| crystal | space group | case | functional | remark | result | experimental value |
|---|---|---|---|---|---|---|
| AlSb (aluminum antimonide) | #136 | - | HSE | - | volume 30.9 Å³ per atom | AlSb (F-43m): volume = 28.86 Å³/atom (diffraction) |
| Sc2Cu3Al | P63/mmc | neutral Al vacancy, 36-atom cell | r2SCAN+rVV10 | doubtful: the average over energy may be far from the value at the Fermi level itself, and can even change the other way | density of states within about 0.4 eV of the Fermi level 0.694 states/eV per atom | - |
| W3GeSi5 | I4mm | (110) surface, 4.6 Å film | optB88-vdW | - | calculated band gap 0.00 eV | - |
| PtCoO2 | R-3m | Li substituting for Co, 1 in 7 | GGA-PBEsol | - | substitution energy -1.35 eV | - |
| CrW3B4(010) | #44 | 7.7 Å thick film | r²SCAN | doubtful | net magnetic moment 0.13 μB per atom | - |
| ZrY5Sb6 | #12 | neutral native Y interstitial (Y_i), 36-atom simulation cell, with respect to the elemental phases | AM05 | doubtful: it includes the strain energy of another functional's geometry | formation energy 2.33 eV | - |
| InZn3La | #12 | substitutional Cd impurity at the Zn site (Cd_Zn) (4-fold site), 1/18 substitution | HSE | - | substitution energy 0.04 eV | - |
| TaTi3N | #221 | - | r2SCAN+SOC | - | density of states within about 0.4 eV of the Fermi level 0.587 states/eV per atom | - |
| AlGaZn3N4 | #9 | - | r2SCAN+D3(BJ) | - | mean electronic relative permittivity 5.190; long-wavelength refractive index (mean over directions) 2.278 | - |
| copper molybdate-III | - | substitutional Ti impurity at the Cu site (Ti_Cu), 1/4 substitution | optPBE-vdW | not the ground state; doubtful: the moment doesn't fit the electron count, so bands are partly filled on this k-mesh | calculated widest gap near the Fermi level 0.675 eV; calculated gap between filled and empty levels 0.000 eV | - |
| Al2Cu3Au(001) | #141 | 5.7 Å thick film | r2SCAN+rVV10 | - | surface energy 1.94 J/m² | - |
| GaBaSbF | #129 | - | GGA-PBEsol | - | formation energy -1.75 eV per atom | - |
| CdAg2GeS4 | #121 | neutral vacant Cd site (Va_Cd), 32-atom simulation cell, with respect to the elemental phases | r²SCAN | - | formation energy 3.03 eV | - |
| Ir2NiSi2 | #12 | - | GGA-PBEsol | - | density of states within about 0.4 eV of the Fermi level 0.456 states/eV per atom; shear modulus (Hill average) 50.68 GPa; Young's modulus (Hill average) 141.7 GPa; Poisson's ratio (Hill average) 0.398; longitudinal speed of sound in a polycrystal 4.905 km/s; transverse speed of sound in a polycrystal 2.018 km/s | - |
| AgPdSc(100) | #107 | 8.5 Å thick film | r²SCAN | - | surface energy 1.57 J/m² | - |
| NiScP(010) | #62 | 3.7 Å thick film | r²SCAN | - | density of states within about 0.2 eV of the Fermi level 0.640 states/eV per atom | - |
| MnCs2Br6 | - | (111)-oriented film, ca. 12 Å thick, in the ordered crystal's own setting, outermost Cs sites occupied by Tl | HSE | - | ionization potential 7.34 eV | - |
| huanzalaite (magnesium tungstate) | - | substitutional Nb impurity at the W site (Nb_W), 1/4 substitution | r²SCAN | - | net spin moment of the cell 1 μB; largest spin moment on one atom 0.372 μB | - |
| Zn4PdY | #216 | substitutional Cu impurity at the Pd site (Cu_Pd), 1/4 substitution | mTASK | - | density of states within about 0.4 eV of the Fermi level 0.433 states/eV per atom | - |
| CdAt2 | #166 | - | HSE06+D3 | - | mean electron effective mass 0.15 electron masses | - |
| GaPt2Mg | #123 | substitutional Ni impurity at the Pt site (Ni_Pt), 1/16 substitution | GGA-PBEsol | - | density of states within about 0.4 eV of the Fermi level 0.264 states/eV per atom | - |
| Ga5HfMg2 | #12 | substitutional Sn impurity at the Ga site (Sn_Ga) (next to 8 Ga and 4 Hf), 1/20 substitution | HSE | doubtful: it includes the strain energy of another functional's geometry | substitution energy 0.72 eV | - |
| Al3Zn4AuLa2 | #115 | neutral Au on the Zn site (Au_Zn) (site 1 of 3), 30-atom simulation cell, with respect to the elemental phases | r²SCAN | - | formation energy -0.73 eV | - |
| ZnHf3O | #63 | - | GGA-PBEsol | - | density of states within about 0.4 eV of the Fermi level 0.607 states/eV per atom; shear modulus (Hill average) 85.23 GPa; Young's modulus (Hill average) 217.2 GPa; highest zone-centre vibration of the computed cell 452.3 cm⁻¹; Poisson's ratio (Hill average) 0.274; longitudinal speed of sound in a polycrystal 4.609 km/s | - |
| BiSr2F2 | - | (101)-oriented film, ca. 8 Å thick, in the ordered crystal's own setting, outermost F sites occupied by Cl | MS1 | - | work function 2.72 eV | - |
| Zn3Ni2Y | #191 | neutral Zn on the Y site (Zn_Y), simulation box of 36 atoms | optB88-vdW | - | density of states within about 0.4 eV of the Fermi level 0.605 states/eV per atom | - |
| In2Sr6NF | #225 | substitutional Ga impurity at the In site (Ga_In), 1/8 substitution | HSE | doubtful: it includes the strain energy of another functional's geometry | substitution energy 0.50 eV | - |
| Cr31Sb | #119 | - | LDA | - | density of states within about 0.4 eV of the Fermi level 0.886 states/eV per atom | - |
| SnPb2Br6 | #166 | neutral vacant Sn site (Va_Sn), simulation box of 36 atoms | r2SCAN+rVV10 | - | mean outward shift of the defect site's first shell of neighbours 0.027 Å; largest shift of a host atom 0.475 Å | - |
| Ni4CaSi6 | #121 | substitutional Zn impurity at the Si site (Zn_Si) (8-fold site), 1/18 substitution | PET-OMAD-S (machine-learned potential) | - | substitution energy -0.20 eV | - |
| AuNiPd2(110) | #123 | 7.9 Å thick film | GGA-PBEsol | - | density of states within about 0.2 eV of the Fermi level 1.355 states/eV per atom; spin polarisation near the Fermi level -70.39 %; largest spin moment on one atom 0.972 μB | - |
| Cu4PtCo(10-10) | #164 | 9.0 Å thick film | r²SCAN | - | surface energy 1.77 J/m² | - |